GLLB-SC run on baddeleyite-type TiO₂ in P2₁/c, #14, +3% [010] uniaxial strain, lateral dimensions fixed finished: theoretical minimum direct band gap = 4.448 eV [lab value: unstrained TiO2 (anatase, I41/amd): smallest direct gap = 3.5 eV]
PBEsol run on Sn₅C₃Ge₂ in P3m1, #156, [11̄00]–[112̄0] shear strain: +3.38% finished: shearing stress = 1.517 GPa
r2SCAN run on W in I4/mmm (remark: doubtful: the cell is unstable against strain in DFT) finished: single-crystal elastic constant C11 = 586.7 GPa, single-crystal elastic constant C12 = 126.4 GPa, single-crystal elastic constant C13 = 216.8 GPa, single-crystal elastic constant C33 = 430.7 GPa, single-crystal elastic constant C44 = 32.41 GPa
PET-OMAD-S+D3(BJ) (machine-learned potential) run on Zn₃Cd₂MgS₆ in P3m1, #156, biaxially strained by -1% in the (112̄0) plane finished: ΔE vs. the undeformed cell = 1.465 meV atom⁻¹, mean in-plane stress (negative in compression) = -1.119 GPa
HSE06 run on orthorhombic MgSiN2 in Pna21 finished: cell parameter a = 5.263 Å, lattice constant b = 6.443 Å, c-axis length = 4.978 Å, ρ = 3.163 g cm⁻³, mean NN distance = 1.819 Å, minimum first-shell distance around Mg = 2.064 Å [lab value: a = 5.282, b = 6.459, c = 4.986 Å (293 K, powder XRD, on the paper's own axes), density = 3140 kg/m³ (ceramic, 300 K)]
HSE06 run on Pt₃PdSe₈ in R3̄, #148, biaxially strained by +1.6% in the (0001) plane finished: near-Fermi-level density of states (DOS, window half-width ≈ 0.4 eV) = 0.436 states/eV per atom, ΔE vs. the undeformed cell = 4.503 meV atom⁻¹, mean in-plane stress (negative in compression) = 2.219 GPa
PBEsol run on Fe5Co5PtNi in Imm2, -1% biaxial strain in the (001) plane finished: longest Pt bond length in the first coordination shell = 3.077 Å, lattice strain Δd/d0 of the (001) planes = 1.681 %
PBEsol run on Ti2Mg3Al3 in Pmmm finished: theoretical electronic band gap = 0.0 eV